Calculated properties

- MgCu4In (space group F-43m): DFT (r2SCAN) average DOS within approximately ±0.2 eV of the Fermi level 0.437 states/eV per atom
- Ga3NiZr2 (space group R-3m, No. 166), cell parameters taken from Zr2AuGa3: mBEEF average DOS within approximately ±0.2 eV of the Fermi level 0.883 states/eV per atom
- LuPd2Sb (space group Fm-3m): sX-LDA average DOS within approximately ±0.2 eV of the Fermi level 0.166 states/eV per atom, avg. Fermi velocity vF 7.150 10⁵ m/s
- Pd6Se (space group R-3m, No. 166), cell parameters taken from Pd6Te: SCAN average DOS within approximately ±0.2 eV of the Fermi level 0.797 states/eV per atom
- Sn3Y2Si2 (space group C2/m, No. 12): r2SCAN+rVV10 average DOS within approximately ±0.2 eV of the Fermi level 0.429 states/eV per atom
- Cr3MoNbC2 (space group Cm, No. 8): MGGAC (remark: doubtful: the average over energy may be far from the value at the Fermi level itself, and can even change the other way) average DOS within approximately ±0.2 eV of the Fermi level 0.576 states/eV per atom
- Mo3Pt5 (space group P4/mmm): DFT (PBEsol) average DOS within approximately ±0.2 eV of the Fermi level 0.723 states/eV per atom, VRH shear modulus G 138.3 GPa, VRH-averaged elastic modulus E 358.0 GPa, elastic tensor component C11 550.3 GPa, elastic tensor component C12 109.3 GPa, elastic tensor component C13 206.6 GPa
- TiW5Ta (space group Fmm2, No. 42): DFT (PBEsol) average DOS within approximately ±0.2 eV of the Fermi level 0.636 states/eV per atom, VRH shear modulus G 114.2 GPa, VRH-averaged elastic modulus E 299.9 GPa, Voigt-Reuss-Hill Poisson ratio ν_VRH 0.314, longitudinal sound velocity vl (polycrystalline) 4.955 km s⁻¹, isotropic aggregate VS 2.583 km s⁻¹
- PtTi2Se6 (space group C2/m, No. 12), at p = 4.5 GPa: HSE06+D3(BJ) average DOS within approximately ±0.2 eV of the Fermi level 0.058 states/eV per atom
- CuNb3 (space group Pm-3n, No. 223): DFT (PBEsol) average DOS within approximately ±0.2 eV of the Fermi level 1.377 states/eV per atom, VRH shear modulus G 72.12 GPa, VRH-averaged elastic modulus E 191.3 GPa, elastic tensor component C11 332.4 GPa, elastic tensor component C12 109.2 GPa, elastic tensor component C44 53.46 GPa
- FeB (space group Pnma, No. 62): AM05 average DOS within approximately ±0.2 eV of the Fermi level 0.810 states/eV per atom, spin polarization near the Fermi level -76.58 %, maximum local spin moment 1.173 μ_B; vs experimental value: ordered moment 1.1 μB (for Fe, 4 K, magnetisation)
- AlPdCl6 (space group P-1, No. 2), cell parameters taken from PdGaCl6: DFT (r2SCAN) (remark: doubtful: the average over energy may be far from the value at the Fermi level itself, and can even change the other way) average DOS within approximately ±0.2 eV of the Fermi level 0.656 states/eV per atom